Simulation summary

zinc-blende InP [F-43m] was studied in DFT-PBEsol, where its hole mass (harmonic mean over directions) equals 0.110 m_e. As measured, it has a hole mass of 0.64 m_e (density-of-states).
Within DFT-PBE, CuMo [P4/mmm, #123] is found to have a density of states within about 0.2 eV of the Fermi level of 0.704 states/eV per atom and a mean Fermi velocity of 5.652 10⁵ m/s.
Within DFT (LDA), orthorhombic CaCl2 [Pnnm, #58] is found to have a shear modulus (Hill average) of 11.37 GPa, a Young's modulus (Hill average) of 30.57 GPa, a Poisson's ratio (Hill average) of 0.344, a longitudinal speed of sound in a polycrystal of 4.476 km/s and a transverse speed of sound in a polycrystal of 2.184 km/s.
Within DFT-PBEsol, TiLuH4 [P4/mmm, #123] is found to have a volume of 8.5 Å³/atom.
Within DFT-HSE06, B3 AlP (at p = 1 GPa) is found to have a calculated smallest direct gap of 4.304 eV. Experimentally, AlP (F-43m) at ambient pressure has a smallest direct gap of 3.6 eV (298 K, at zone centre).
AlGa2N3 [P3m1, #156] (+2% equibiaxial strain in (0001)) was studied in DFT-PBEsol, where its electron effective mass equals 0.19 m_e.
body-centered cubic Mo (at p = 2.5 GPa) was studied in DFT-PBEsol, where its calculated band gap equals 0.00 eV. As measured, Mo (Im-3m) at ambient pressure has a band gap of 0 eV (a metal, no gap).
Within PET-MAD-S 1.6+D3(BJ) (machine-learned potential), B2NP [P-4m2, #115] is found to have a shear modulus (Hill average) of 206.1 GPa, a Young's modulus (Hill average) of 480.2 GPa, an elastic constant C11 of 480.7 GPa, an elastic constant C12 of 68.69 GPa, an elastic constant C13 of 138.6 GPa and an elastic constant C33 of 505.1 GPa.
Within DFT-PBEsol, CaPd5 [P6/mmm] is found to have a density of states within about 0.2 eV of the Fermi level of 0.859 states/eV per atom, a Drude plasma energy (mean over directions) of 5.081 eV, a Drude plasma energy (in the basal plane) of 4.676 eV, a Drude plasma energy (along c) of 5.807 eV, a resistivity times mean free path, ρλ (mean over directions) of 8.913 10⁻¹⁶ Ω m² and a resistivity times mean free path, ρλ (in the basal plane) of 11.17 10⁻¹⁶ Ω m².
Cs4ICl3 [Im-3m, #229] was studied in DFT (LDA), where its mean electronic relative permittivity equals 3.280, its long-wavelength refractive index (mean over directions) equals 1.811 and its birefringence (extraordinary less ordinary index) equals 0.000.
NiRu2Al3 [P-3m1] was studied in DFT-r2SCAN, where its density of states within about 0.4 eV of the Fermi level equals 0.235 states/eV per atom.
Within PET-OMAD-S (machine-learned potential), LiInSe2 [R-3m] is found to have a formation energy of -0.81 eV/atom.